compound	space group	case	theory	remark	result	measured
SnSi2O6	C2	-0.5% uniaxial strain along [100]	GGA-PBE	-	energy relative to the unstrained cell 0.095 meV/atom; uniaxial stress, positive in tension -0.219 GPa	-
Cu2NiAg	No. 160	-	EAM (force field)	-	elastic constant C44 26.19 GPa; Poisson's ratio (Hill average) 0.388; longitudinal speed of sound in a polycrystal 4.114 km/s; transverse speed of sound in a polycrystal 1.758 km/s; elastic Debye temperature 249.3 K	-
InGaAl2Sb4	No. 115	-	PET-OMat-S (machine-learned potential)	-	lowest optical phonon at the zone centre (negative if imaginary) 41.34 cm⁻¹	-
In4PAs2Sb	No. 38	ε_[010] = +0.8%, uniaxial	GGA-PBE	-	lattice constant a 4.412 Å; lattice constant b 8.925 Å; lattice constant c 12.43 Å; density 5.169 g/cm³; mean distance to the nearest neighbour 2.661 Å; shortest distance from In to its first shell of neighbours 2.622 Å	-
EuCd	No. 166	-	GGA-PBEsol	-	net moment 3.77 μB/atom	-
SiO2	No. 141	-	BKS (force field)	-	volume 8.2 Å³/atom	SiO2 (P3221): volume 12.58 Å³/atom (298 K, diffraction)
Zn4InGaO7	P63/mmc	+2.4% biaxial strain in the (0001) plane, other dimensions held	GGA-PBE	-	mean distance to the nearest neighbour 2.024 Å; shortest distance from Zn to its first shell of neighbours 2.011 Å; longest distance from Zn to its first shell of neighbours 2.064 Å	-
W2TiIrO8	No. 35	-	r²SCAN	-	energy of formation -2.09 eV/atom	-
GaAl2P3	P3m1	-	GW (G0W0 from PBE)	-	theoretical smallest direct gap 2.763 eV	-
InP	-	biaxially strained by -4.5% in the (001) plane	GGA-PBE	-	lowest optical phonon at the zone centre (negative if imaginary) 294.3 cm⁻¹	-
TiSi	No. 65	-	r²SCAN	-	transverse speed of sound in a polycrystal 3.568 km/s; elastic Debye temperature 489.0 K	-
Ge8Si7C	Cm	-	GGA-PBE	-	density of states within about 0.4 eV of the Fermi level 0.074 states/eV per atom	-
NbZrS2Te2	No. 187	-	optB88-vdW	-	density of states within about 0.2 eV of the Fermi level 0.972 states/eV per atom	-
SnGeO2	No. 129	ε_biax = +4.5% in the (001) plane, all other strains zero	r2SCAN+rVV10	-	lowest optical phonon at the zone centre (negative if imaginary) -172.2 cm⁻¹	-
CuAl3	No. 123	-	r²SCAN	without LO-TO splitting	top optical phonon 304 cm-1	-
Zn2Ge	No. 225	-	DFT-LDA	-	theoretical band gap 0.00 eV	-
CoMoGe2	P21	-1% uniaxial strain along [010]	GGA-PBEsol	-	density of states within about 0.2 eV of the Fermi level 0.836 states/eV per atom; energy relative to the unstrained cell 1.044 meV/atom; uniaxial stress, positive in tension -2.414 GPa	-
LiAgF2	R-3m	-2% uniaxial strain along [1-100]	PBE+D3(BJ)	-	mean electron mass 1.04 m_e	-
HfMg	No. 187	-	DFT-LDA	-	density of states within about 0.2 eV of the Fermi level 0.729 states/eV per atom; mean Fermi velocity 3.628 10⁵ m/s	-
CoCu	No. 12	-	MEAM (force field)	-	volume 11.6 Å³/atom	-
YGaN2	No. 115	-	MACE-MPA-0+D3(BJ) (machine-learned potential)	-	elastic constant C44 29.35 GPa	-
In4AlP5	No. 8	-	PET-MAD-S 1.6 (machine-learned potential)	-	energy of formation -0.44 eV/atom	-
PtPdGeSi	P21/m	-	PET-OMat-S (machine-learned potential)	-	volume 16.0 Å³/atom	-
Zr3TiO8	I-42m	+1% biaxial strain in the (110) plane	GGA-PBEsol	-	lattice constant a 5.016 Å; lattice constant c 10.49 Å; density 5.661 g/cm³; mean distance to the nearest neighbour 1.976 Å; shortest distance from O to its first shell of neighbours 1.844 Å; longest distance from O to its first shell of neighbours 2.228 Å	-
NiPdOSe	No. 8	-	r²SCAN	-	density of states within about 0.4 eV of the Fermi level 0.539 states/eV per atom	-
Hg2WO4	-	2D sheet	HSE06@PBE	-	electron affinity 3.22 eV	-
NiCo2Al2	P3m1	-	DFT-LDA	doubtful	largest spin moment on one atom 0.739 μB	-
GeSiO4	Cmmm	+1.6% biaxial strain in the (001) plane, other dimensions held	rigid-ion Morse (force field)	-	energy relative to the unstrained cell 8.230 meV/atom; mean in-plane stress, positive in tension 8.802 GPa	-
Sr2GaMnO5F	No. 47	-	GGA-PBEsol	not the ground state	net moment 0.30 μB/atom	-
Cs2AgScCl6	No. 225	-	GGA-PBE	without LO-TO splitting	top optical phonon 278 cm-1	-
Ge2SSe	Pmn21	+2.4% biaxial strain in the (010) plane, other dimensions held	HSE06@PBE	-	theoretical smallest direct gap 1.630 eV	unstrained Ge2SSe (alloy, Pnma): smallest direct gap 1.38 eV (polarised absorption and photoreflectance)
CdHg5Te6	P31m	-	GGA-PBEsol	-	lattice constant a 7.964 Å; lattice constant c 7.555 Å; density 7.527 g/cm³; mean distance to the nearest neighbour 2.819 Å; shortest distance from Hg to its first shell of neighbours 2.820 Å; longest distance from Hg to its first shell of neighbours 2.827 Å	-